Calculations on La₃YSb₂ (P4̄m2) with DFT (PBEsol) yield a mean atomic volume of 31.0 A^3/atom. Calculations on (HF)₄(NF₃) (P1) with optB86b-vdW yield a mean atomic volume of 11.7 A^3/atom. Calculations on PaUCo₂ (P2₁3) with r2SCAN meta-GGA yield a mean atomic volume of 16.0 A^3/atom. Calculations on Hg2ICl (I4mm) with r2SCAN+D4 yield a mean atomic volume of 32.3 A^3/atom. Calculations on Na₅CuO₂S (P4/mmm) with r2SCAN meta-GGA yield a mean atomic volume of 18.4 A^3/atom. Experimentally, Na5CuO2S (P4/mmm) has a volume of 18.84 Å³/atom (diffraction). With r2SCAN meta-GGA, we obtain for SrAu₂Ga₂ (P4/nmm) a mean atomic volume of 21.4 A^3/atom. With HSE06 hybrid DFT, we obtain for K₂PbSnO₃ (R3m) a mean atomic volume of 22.3 A^3/atom. Calculations on CaZr₂CF₄ (P3̄m1) with r2SCAN+rVV10 yield a mean atomic volume of 13.4 A^3/atom. With r2SCAN meta-GGA, we obtain for PtZnGe (P4₂/mmc) a mean atomic volume of 17.3 A^3/atom. With r2SCAN+rVV10, we obtain for Sc2CCl (P63/mmc) a mean atomic volume of 15.6 A^3/atom. Calculations on Th₂CPo (R3̄m) with r2SCAN+rVV10 yield a mean atomic volume of 25.6 A^3/atom. Calculations on TiNb₃CuGe (C2) with DFT (PBEsol) yield a mean atomic volume of 15.9 A^3/atom. With r2SCAN meta-GGA, we obtain for AuCu3-type ThSn₃ a mean atomic volume of 26.7 A^3/atom. In the lab, it shows a volume of 26.31 Å³/atom (diffraction). With r2SCAN meta-GGA, we obtain for SrOs₄As₁₂ (Im3̄) a mean atomic volume of 18.6 A^3/atom. With r2SCAN meta-GGA, we obtain for Sr₂PbO₂(SO₄) (Cmc2₁) a mean atomic volume of 16.9 A^3/atom. With r2SCAN meta-GGA, we obtain for Li₅Ba₃Zn₄ (P3m1) a mean atomic volume of 27.8 A^3/atom. With r2SCAN meta-GGA, we obtain for Ba(SCN)₂ (barium thiocyanate) (Pmn2₁) a mean atomic volume of 23.0 A^3/atom. In experiments on Ba(SCN)2 (C2/c), the volume is 21.29 Å³/atom (diffraction). Calculations on Tl₅Se₃ (R3̄m) with DFT (PBEsol) yield a mean atomic volume of 29.2 A^3/atom. Calculations on Na₂Sn₂O₅ (Cmcm) with r2SCAN meta-GGA yield a mean atomic volume of 12.4 A^3/atom. Calculations on Ti₂MoIr (Fm3̄m) with r2SCAN meta-GGA yield a mean atomic volume of 15.0 A^3/atom. With r2SCAN+rVV10, we obtain for SbTeI (antimony telluride iodide) (R3m) a mean atomic volume of 36.8 A^3/atom. Experimentally, SbTeI (C2/m) has a volume of 34.63 Å³/atom (diffraction). With r2SCAN meta-GGA, we obtain for RbBiS2 (R-3m) a mean atomic volume of 28.9 A^3/atom. Calculations on HfGeTe4 (Pmn21) with r2SCAN meta-GGA yield a mean atomic volume of 33.1 A^3/atom. In the lab, HfGeTe4 (Cmc21) shows a volume of 29.03 Å³/atom (290 K, diffraction). With r2SCAN+rVV10, we obtain for VO₂(ClO₂) (P2₁) a mean atomic volume of 13.3 A^3/atom.